Calculated properties

monoclinic Li2AcInSe3S [No. 8]; HSE06; mean electron effective mass: 0.51 m_e
trigonal SbNO [No. 145]; HSE06; calculated smallest direct gap: 2.509 eV
tetragonal Al2SnTe [No. 122]; HSE06; calculated smallest direct gap: 1.768 eV; hole mass (harmonic mean over directions): 0.215 m_e
ScAsS3 [R3c]; PBEsol; hole mass (harmonic mean over directions): 1.259 m_e; shear modulus (Hill average): 16.77 GPa; Young's modulus (Hill average): 40.93 GPa; elastic constant C11: 51.05 GPa; elastic constant C12: 20.14 GPa
M-fergusonite LuNbO4, +1.6% uniaxial strain along [100]; r2SCAN; lattice constant a: 7.127 Å; lattice constant b: 10.81 Å; lattice constant c: 5.084 Å; density: 7.719 g/cm³; mean distance to the nearest neighbour: 1.945 Å; shortest distance from Lu to its first shell of neighbours: 2.285 Å; vs lab value: LuNbO4 (C2/c): a = 6.981, b = 10.827, c = 5.041 Å (single crystal, single-crystal X-ray diffraction, on the paper's own axes)
tetragonal GaAl2BN4 [No. 82], at 4 GPa; PET-OMat-S (machine-learned potential); volume: 9.4 Å³/atom
tetragonal Rb2AuH5 [No. 107], +1.2% biaxial strain in the (001) plane; GW (G₀W₀@r²SCAN); calculated band gap: 3.78 eV
cubic AuAl [No. 221]; MS1; calculated band gap: 0.00 eV; vs lab value: AuAl (monoclinic B31, P21/m): band gap = 0 eV (metallic, no gap)
tetragonal LiIn2SbTe2 [No. 119], +1.5% biaxial strain in the (110) plane; PET-OMAD-S (machine-learned potential); volume: 33.6 Å³/atom
orthorhombic Fe2NiPd [No. 65]; HSE06; lowest optical phonon at the zone centre (negative if imaginary): 69.70 cm⁻¹
tetragonal Zr2CuAs4 [No. 115], +1.5% biaxial strain in the (001) plane; HSE06; calculated band gap: 0.00 eV
monoclinic TlSbF4 [No. 5]; r2SCAN; formation energy: -2.32 eV/atom
cubic PtRuAl2 [No. 225]; r2SCAN (remark: without LO-TO splitting); highest zone-center phonon frequency: 334 cm-1
tetragonal RuCo8 [No. 139]; MACE-MPA-0 (machine-learned potential); volume: 11.3 Å³/atom
trigonal ordered Mg0.25Cd0.25Hg0.5Se [No. 156]; r²SCAN-L; volume: 29.0 Å³/atom
cubic ScPtPdIn [No. 216]; r2SCAN; formation energy: -0.99 eV/atom
LiTiPtGa [F-43m]; MACE-MPA-0 (machine-learned potential); longitudinal speed of sound in a polycrystal: 5.091 km/s; transverse speed of sound in a polycrystal: 2.689 km/s; elastic Debye temperature: 367.4 K
MoGe2C3 [P3m1]; r2SCAN; density: 6.242 g/cm³; mean distance to the nearest neighbour: 1.985 Å; lattice constant a: 3.204 Å; lattice constant c: 8.294 Å; mean distance from the Ge site to its 4 nearest neighbours: 1.977 Å
trigonal HgGeS [No. 156]; PBEsol; volume: 22.0 Å³/atom
TiNbAu [P4/nmm], at 8 GPa; PBEsol; lowest optical phonon at the zone centre (negative if imaginary): 86.39 cm⁻¹
orthorhombic Mg4YSc3Ir2 [No. 38], -2.25% biaxial strain in the (010) plane, other dimensions held; PET-OMAD-S (machine-learned potential) (remark: without LO-TO splitting); highest zone-center phonon frequency: 273 cm-1
rhombohedral Ca2MgGa3 [No. 166], on the lattice of Ca2MgAl3; r2SCAN; mean distance to the nearest neighbour: 3.042 Å; mean distance from the Ga site to its 6 nearest neighbours: 2.889 Å
Sc2PSe [P4/mmm]; PBEsol; resistivity times mean free path, ρλ (mean over directions): 14.71 10⁻¹⁶ Ω m²; resistivity times mean free path, ρλ (in the basal plane): 14.69 10⁻¹⁶ Ω m²; resistivity times mean free path, ρλ (along c): 14.74 10⁻¹⁶ Ω m²; Poisson's ratio (Hill average): 0.234; longitudinal speed of sound in a polycrystal: 6.482 km/s; transverse speed of sound in a polycrystal: 3.817 km/s
tetragonal AgCuGa2Se4 [No. 121], on the lattice of AgCuAl2Se4; GW (G₀W₀@HSE06); calculated band gap: 0.97 eV
cubic Ba2ZrSnO6 [No. 225]; HSE06; calculated band gap: 5.87 eV; vs lab value: BaZr0.5Sn0.5O3 (alloy, Pm-3m): band gap = 4.2 eV (UV-vis diffuse reflectance at room temperature)
tetragonal AgGa2AsSe2 [No. 119]; PBEsol; formation energy: -0.36 eV/atom
monoclinic ordered YInSe2.5S0.5 [No. 8], -3% uniaxial strain along [001]; r²SCAN+D3(BJ); longest distance from Se to its first shell of neighbours: 2.763 Å; mean transverse strain: 1.009 %
PbLaAuSeTe2 [Cmcm]; TASK; mean electron effective mass: 0.28 m_e
SrMgInAl2 [Imm2]; r2SCAN; calculated band gap: 0.00 eV
Zn4TeS3 [Pm]; r²SCAN+rVV10; formation energy: -0.79 eV/atom
tetragonal Cs2ZrBr5I [No. 107]; PBEsol; elastic constant C13: 7.99 GPa; elastic constant C33: 16.18 GPa; elastic constant C44: 7.45 GPa; Poisson's ratio (Hill average): 0.267; longitudinal speed of sound in a polycrystal: 2.044 km/s; transverse speed of sound in a polycrystal: 1.152 km/s
orthorhombic Ba4AsBr4Cl [No. 71]; PBEsol; static dielectric constant: 10.5